According to DD-PBE0, P substituting for As (site 2 of 5) in In2Al8As5Sb5 (space group P1) (1 in 10) has a computed maximum gap around the Fermi energy of 0.846 eV and a computed energy gap between occupied and unoccupied states of 0.846 eV.
According to r2SCAN+D3(BJ)-ATM, Na substituting for Rb in RbMg4Bi3 (space group P4/mmm) (1 in 4) has a computed maximum gap around the Fermi energy of 0.682 eV and a computed energy gap between occupied and unoccupied states of 0.682 eV.
At the hybrid DFT (HSE06) level, a neutral Cd vacancy (next to 4 Te) in Cd3Hg3S2Te4 (space group Pm) (24-atom cell) shows a computed maximum gap around the Fermi energy of 0.411 eV and a computed energy gap between occupied and unoccupied states of 0.000 eV.
Measurements on undoped BaSnO3 (perovskite, Pm-3m) find a band gap of 3.1 eV. According to DD-r2SCANH, Ti substituting for Ba in cubic barium tin oxide (space group Pm-3m) (1 in 7) (remark: doubtful: the moment doesn't fit the electron count, so bands are partly filled on this k-mesh) has a computed maximum gap around the Fermi energy of 2.669 eV, a computed energy gap between occupied and unoccupied states of 0.000 eV, a cell spin magnetic moment of 1.75 μ_B and a largest atomic spin magnetic moment of 1.177 μ_B.
At the HISS level, Hf4S5Se3 (space group P3m1) shows a computed maximum gap around the Fermi energy of 1.741 eV and a computed energy gap between occupied and unoccupied states of 1.741 eV.
At the PBE0 level, Rb4Zn2PbSn (space group Amm2) shows a computed maximum gap around the Fermi energy of 1.493 eV and a computed energy gap between occupied and unoccupied states of 1.493 eV.
According to hybrid DFT (HSE06), Cl substituting for Se (next to 3 Cd and 1 Zn) in MgCd2Zn3Se6 (space group Cm) (8.33% Cl) has a computed maximum gap around the Fermi energy of 1.862 eV and a computed energy gap between occupied and unoccupied states of 0.000 eV.
According to revTPSS, a neutral Zr-site vacancy in Ba2ZrPdO6 (space group Fm-3m) (40-atom cell) has a computed maximum gap around the Fermi energy of 0.537 eV and a computed energy gap between occupied and unoccupied states of 0.000 eV.
At the DFT-PBEsol level, Sc13Ag13S2O24 (space group P-1) (close pair) shows a computed maximum gap around the Fermi energy of 2.129 eV and a computed energy gap between occupied and unoccupied states of 2.129 eV.
At the HSEsol level, neutral Cu in an interstitial position in B3 titanium monocarbide (54-atom cell) (remark: doubtful) shows a computed maximum gap around the Fermi energy of 0.901 eV and a cell spin magnetic moment of 0.992 μ_B.
At the DFT (r2SCAN) level, Mo substituting for Nb in ZrNb3O6 (space group R-3) (1 in 12) shows a computed maximum gap around the Fermi energy of 0.663 eV and a computed energy gap between occupied and unoccupied states of 0.663 eV.
According to hybrid DFT (HSE06), Cu substituting for Ni in Mg2NiO4 (space group Imma) (1 in 4) has a computed maximum gap around the Fermi energy of 1.184 eV, a computed energy gap between occupied and unoccupied states of 1.184 eV, a cell spin magnetic moment of 0.999 μ_B and a largest atomic spin magnetic moment of 0.441 μ_B.
At the PBE0 level, Ba2LaTaO6 (space group R-3) shows a computed maximum gap around the Fermi energy of 5.931 eV and a computed energy gap between occupied and unoccupied states of 5.931 eV.
According to hybrid DFT (HSE06), a neutral S-site vacancy (site 6 of 6) in Zn7S6Se (space group R3m) (42-atom cell) has a computed maximum gap around the Fermi energy of 2.585 eV and a computed energy gap between occupied and unoccupied states of 2.585 eV.
According to hybrid DFT (HSE06), a neutral Na vacancy (16-fold site) in Na6CoSe4 (space group P63mc) (44-atom cell) has a computed maximum gap around the Fermi energy of 2.371 eV, a computed energy gap between occupied and unoccupied states of 0.000 eV, a cell spin magnetic moment of 11 μ_B and a largest atomic spin magnetic moment of 2.524 μ_B.
Measurements on undoped MnF2 (rutile, P42/mnm) find a band gap of 9.0 eV. According to DD-RSH-CAM, Co substituting for Mn in alpha-PbO2-type manganese difluoride (1 in 8) has a computed maximum gap around the Fermi energy of 8.279 eV, a computed energy gap between occupied and unoccupied states of 8.279 eV, a cell spin magnetic moment of 2 μ_B and a largest atomic spin magnetic moment of 4.721 μ_B.
At the hybrid DFT (HSE06) level, Sb substituting for Se (site 1 of 2) in a sheet of Ge4SSe2Te (1 in 8) shows a computed maximum gap around the Fermi energy of 0.816 eV and a computed energy gap between occupied and unoccupied states of 0.000 eV.
According to DFT (LDA), a neutral O vacancy (3-fold site) in Li2SO4 (space group Cmcm) (42-atom cell) has a computed maximum gap around the Fermi energy of 5.676 eV and a computed energy gap between occupied and unoccupied states of 5.676 eV.
At the hybrid DFT (HSE06) level, HgZn4Te5 (space group I-4m2) shows a computed maximum gap around the Fermi energy of 1.558 eV and a computed energy gap between occupied and unoccupied states of 1.558 eV.
Experimentally, undoped BaHgSnS4 (Ama2) has a band gap of 2.77 eV (powder). According to hybrid DFT (HSE06), Cs substituting for Ba in BaHgSnS4 (space group Ama2) (1 in 4) has a computed maximum gap around the Fermi energy of 2.842 eV.
At the hybrid DFT (HSE06) level, a neutral Zn-site vacancy in CdZn3Sn2O8 (space group R-3m) (28-atom cell) shows a computed maximum gap around the Fermi energy of 1.211 eV, a computed energy gap between occupied and unoccupied states of 0.000 eV, a cell spin magnetic moment of 2 μ_B and a largest atomic spin magnetic moment of 0.377 μ_B.
Experiment gives SiO2 (amorphous, fused silica) a band gap of 9.0 eV (298 K). According to optB88-vdW, SiO2 (space group Pnnm) has a computed maximum gap around the Fermi energy of 6.403 eV and a computed energy gap between occupied and unoccupied states of 6.403 eV.
According to hybrid DFT (HSE06), Sb substituting for Se in Mg3ZnSe4 (space group P-43m) (1 in 16) has a computed maximum gap around the Fermi energy of 1.816 eV, a computed energy gap between occupied and unoccupied states of 0.000 eV, a cell spin magnetic moment of 1 μ_B and a largest atomic spin magnetic moment of 0.290 μ_B.
At the hybrid DFT (HSE06) level, AgCuIn2Se2Te2 (space group C2) shows a computed maximum gap around the Fermi energy of 0.790 eV and a computed energy gap between occupied and unoccupied states of 0.790 eV.